PBEsol gives OsPSb (Pmn21) a lowest optical phonon at the zone centre (negative if imaginary) of 99.25 cm⁻¹.
PET-OMAD-S (machine-learned potential) predicts that TiTe4 (P4/mcc) has a bulk modulus of 35 GPa.
HSE06+D3 gives Mg2Ga2S5 (P-3m1) a calculated band gap of 2.44 eV.
PBEsol gives LuMgNO (P4/mmm) (+2% (110) biaxial strain) (remark: without LO-TO splitting) a top optical phonon of 484 cm-1.
r2SCAN predicts that La2NSeF (C2/m) has a static permittivity of 19.6.
HSE06 predicts that BaLaHf2O6 (P4/mmm) has an energy of formation of -3.30 eV/atom.
HSE06 gives Sc2S (P4/nmm) a lowest optical phonon at the zone centre (negative if imaginary) of 121.3 cm⁻¹.
PBEsol gives CuAgIn4Sn4 (Amm2) a volume of 23.3 Å³/atom.
AK13 gives SrScInO4 (Cmc21) a mean electronic relative permittivity of 4.048 and a long-wavelength refractive index (mean over directions) of 2.012.
r2SCAN predicts that ordered CuHgInTe0.5S2.5 (P1) has a volume of 24.2 Å³/atom.
PBEsol predicts that HgSnBi2 (I-42d) has an energy of formation of 0.13 eV/atom.
ωB97X predicts that 2H β-gallium(II) selenide (relaxed from P63/mmc) has a calculated band gap of 6.05 eV. In the lab, it shows a band gap of 2.0 eV.
r2SCAN predicts that Li4SrBi2 (R-3m) has a hole mass (harmonic mean over directions) of 0.229 m_e.
PBEsol gives Ti3N2O3 (Cmcm) a lowest optical phonon at the zone centre (negative if imaginary) of 128.0 cm⁻¹, a mean lattice thermal conductivity at 300 K of 9.503 W/(m K) and a mean lattice thermal conductivity at 300 K with a single isotope of each element of 9.533 W/(m K).
HSE06 predicts that D03 Fe3Ga (strained +6.75% in shear between [001] and [110]) has a calculated band gap of 0.00 eV.
HSE06+D3(BJ) predicts that Sr2SnI6 (C2/m) (+3% biaxial strain in the (001) plane, other dimensions held) has a calculated smallest direct gap of 3.133 eV, an energy relative to the unstrained cell of 7.801 meV/atom and a mean in-plane stress, positive in tension of 0.905 GPa.
PET-OMAD-S+D3(BJ) (machine-learned potential) gives ZrSn2S2Se4 (C2/m) a bulk modulus of 42 GPa.
HSE06+BSE predicts that PbCaF4 (P4/mmm) has a binding energy of the lowest direct exciton of 1.226 eV, an energy of the lowest bright exciton of 4.903 eV and a refractive index at 589 nm with excitons of 1.845.
r2SCAN gives Ti3AuN2 (P63/mmc) a volume of 12.1 Å³/atom.
MS0 predicts that Nb3MoRu2 (Cmmm) (remark: doubtful: it includes the strain energy of another functional's geometry) has an energy of formation of -0.29 eV/atom.
evGW@r²SCAN predicts that Sr3Ti2ZrO9 (P-3m1) (+2.4% biaxial strain parallel to (0001), zero out-of-plane strain) has a calculated smallest direct gap of 4.789 eV.
PBEsol gives MgNb2S6 (C2/m) (keeping the MgV2S6 lattice) a lowest optical phonon at the zone centre (negative if imaginary) of 38.12 cm⁻¹, a mean electronic relative permittivity of 10.06 and a long-wavelength refractive index (mean over directions) of 3.172.
r2SCAN gives ordered K0.25Rb0.75AgSe (I4mm) an energy of formation of -0.78 eV/atom.
r2SCAN gives Zn3CdSSe2Te (P1) (+0.8% uniaxial strain along [001]) a static permittivity of 10.0.
vdW-DF3-opt1 predicts that AgGa3P2Se2 (P-4m2) has a calculated smallest direct gap of 0.368 eV.
PBEsol predicts that ordered MgTe0.2Se0.8 (Immm) has an energy of formation of -1.16 eV/atom.
HSE06 predicts that ZnMoO4 (zinc molybdate) (P2/c) (uniaxial [001] strain of +1.5%) has a longest distance from O to its first shell of neighbours of 2.177 Å and a mean transverse strain of -0.607 %.
PBEsol gives CsN3 (cesium azide) (R-3m) a shear modulus (Hill average) of 2.84 GPa, a Young's modulus (Hill average) of 7.98 GPa, an elastic constant C11 of 16.54 GPa, an elastic constant C12 of 9.26 GPa and an elastic constant C13 of 12.55 GPa.
r²SCAN+D4 predicts that H3BOF4 (P-1) (at 4.5 GPa) has a volume of 7.6 Å³/atom. When H3BOF4 (P-1) at ambient pressure is measured, the volume is 9.84 Å³/atom (diffraction).
r²SCAN+rVV10 predicts that MoWSe2Te2 (P-6m2) has a volume of 23.0 Å³/atom.
r2SCAN gives PbGe (P3m1) (remark: without LO-TO splitting) a top optical phonon of 273 cm-1.
HSEsol predicts that NiCuSb2 (P-3m1) (+1% (11-20) biaxial strain) has a density of states within about 0.2 eV of the Fermi level of 0.270 states/eV per atom, a mean Fermi velocity of 9.601 10⁵ m/s, an energy relative to the unstrained cell of 1.927 meV/atom and a mean in-plane stress, positive in tension of 1.654 GPa.